Simulation summary

We ran r²SCANh on Ga2Se5 (space group #5) (remark: without LO-TO splitting) and found that its highest Γ-point phonon frequency is 310 cm-1.
We ran Boltzmann equation in PET-MAD, on a structure that the potential relaxed and DFT didn't on O6Sn2Zr (space group #136) (temperature: 300) and found that its off-diagonal share of the lattice thermal conductivity at room temperature in an MLIP-based BTE calculation is 2.00 %, its 4-phonon scattering normalised by total scattering for heat-transporting modes at room temperature (phonon Boltzmann equation, MLFF) is 4.0 %, its phonon MFP at 50% of cumulative κL at room temperature from the Boltzmann transport equation with an MLIP is 68.2 nm, its phonon thermal conductivity along a at room temperature from the BTE with MLIP force constants is 24.57 W m-1 K-1, its lattice thermal conductivity along the b axis at room temperature from the Boltzmann transport equation with a machine-learning potential is 24.57 W m-1 K-1 and its lattice thermal conductivity along the c axis at room temperature (BTE, MLIP) is 28.14 W m-1 K-1.
When the (100) surface of S8SrTiTl5V (space group #4) is calculated with r²SCAN+rVV10, the surface energy is 0.24 J m-2.
We ran DFT-r2SCAN on cubic FOY (space group #216) and found that its decomposition energy (negative if stable) is 47 meV atom⁻¹.
We ran Boltzmann equation in r²SCAN on CuF5V (space group #15) (temperature: 300) (remark: without scattering by spins) and found that its orientationally averaged κ_lat at room temperature from r2SCAN is 3.22 W m-1 K-1, its lowest principal lattice thermal conductivity at room temperature from the phonon Boltzmann equation with r2SCAN force constants is 1.79 W m-1 K-1 and its lattice thermal conductivity anisotropy ratio κ_max/κ_min at room temperature (BTE, r2SCAN) is 2.38.
When Ca6O8Zr (space group #225) is calculated with DFT-r2SCAN, the bulk modulus B is 108 GPa.
When the (11-20) surface of GaIn3Se3Te (space group #160) is calculated with DFT-r2SCAN, the surface energy is 0.60 J m-2.
When Al2Au2Nd (space group #129) is calculated with DFT-r2SCAN, the mass per unit volume is 9.76 g cm⁻³, the decomposition energy (negative if stable) is -56 meV atom⁻¹ and the electronic DOS g(EF) is 0.50 per eV per atom.
When CaPtO3 (space group R-3) is calculated with DFT-r2SCAN, the bulk modulus B is 150 GPa.
We ran at 0 K, the Pockels tensor on N4O12Ti (space group #14) and found that its largest clamped electro-optic coefficient is 0.00 pm/V, its maximum clamped electro-optic figure of merit n³r/ε (ε along the field) is 0.00 pm/V and its largest product of refractive index cubed and clamped Pockels coefficient is 0.00 pm/V.
We ran r²SCAN+D4 on GeSe (space group #166) and found that its bulk modulus B is 30 GPa. As measured, GeSe (Pnma) has a bulk modulus of 37.9 GPa.
We ran DFT-HSE06 on AuNa (space group #225) (remark: without LO-TO splitting) and found that its highest Γ-point phonon frequency is 136 cm-1.
We ran r²SCAN+rVV10 on ITe3Y4 (space group #65) and found that its ΔHf is -1.32 eV/atom.
We ran DFT-r2SCAN on CmVO4 (space group #14) and found that its shear modulus μ is 45 GPa and its Young's modulus E is 120 GPa.
We ran DFT-r2SCAN on ReTiW2 (space group #216) and found that its bulk modulus B is 285 GPa.
When B2CrO6Sc (space group #148) (temperature: 300, mass of: Sc, mass: 96.0) is calculated with Boltzmann equation in the hybrid HSE06, with Sc's mass set to 96 (remark: without scattering by spins), the κL along b at room temperature (BTE, HSE06, one element's mass modified) is 18.83 W m-1 K-1 and the lattice thermal conductivity along the c axis at room temperature (BTE, HSE06) with the atomic mass of one element altered is 14.72 W m-1 K-1.